Simulation summary

Formula & Symmetry & Theory & Remark & Result & experiment \\
\hline
Mn2FeSn & F-43m & PBEsol+SOC & - & net magnetic moment μ 1.99 μ_B/atom & Mn2FeSn (alloy, P63/mmc): saturation moment per atom = 1.045 μB (5 K, neutron powder diffraction) \\
SrSn2Ge2 & P-3m1 & HSE12 & - & DOS within ~0.2 eV of E$_F$ 0.207 states/eV per atom & - \\
Mo$_3$WN$_4$ & Cmm2, No. 35 & GGA-PBEsol & without LO-TO splitting & highest-frequency Γ mode without LO–TO splitting 585 cm^-1 & - \\
NiCuNbMg & F$\bar{4}$3m, No. 216 & rMS-RPBEl & - & DOS within ~0.2 eV of E$_F$ 0.470 states/eV per atom; mean Fermi velocity ⟨v$_F$⟩ 2.861 10⁵ m/s & - \\
Ta$_2$CB & P$\bar{3}$m1, No. 164 & GGA-PBEsol & - & elastic constant C$_{33}$ 575.0 GPa; elastic constant C$_{44}$ 115.8 GPa; Poisson's ratio (Hill) 0.298; polycrystalline longitudinal sound velocity 5.786 km s⁻¹; polycrystalline shear wave velocity 3.103 km s⁻¹; Debye temperature derived from elastic moduli 448.7 K & - \\
Mo$_3$TiN$_4$ & P$\bar{6}$m2, No. 187 & GGA-PBEsol & - & elastic constant C$_{33}$ 751.4 GPa; elastic constant C$_{44}$ 242.3 GPa; Poisson's ratio (Hill) 0.233; polycrystalline longitudinal sound velocity 8.866 km s⁻¹; polycrystalline shear wave velocity 5.230 km s⁻¹; Debye temperature derived from elastic moduli 808.6 K & - \\
In$_4$V$_2$Hf & I4/mmm, No. 139 & WC & - & DOS within ~0.2 eV of E$_F$ 0.511 states/eV per atom & - \\
BaGeF$_4$ & P4/mmm, No. 123 & MS1 & - & CBM effective mass 0.59 m₀ & - \\
BeLi$_2$S$_2$ & Ibam, No. 72 & optB88-vdW & doubtful: it includes the strain energy of another functional's geometry & ΔE$_f$ -1.37 eV per atom & - \\
Y$_2$InScN$_4$ & C2/m, No. 12 & r²SCAN & - & CBM effective mass 0.39 m₀ & - \\
SnV$_4$N$_2$O & P$\bar{6}$m2, No. 187 & PET-OMat-S (machine-learned potential) & - & mean atomic volume 11.7 Å³/atom & - \\
Ti2NbAl3 & P-3m1 & HSE & - & calculated band gap E$_g$ 0.00 eV & - \\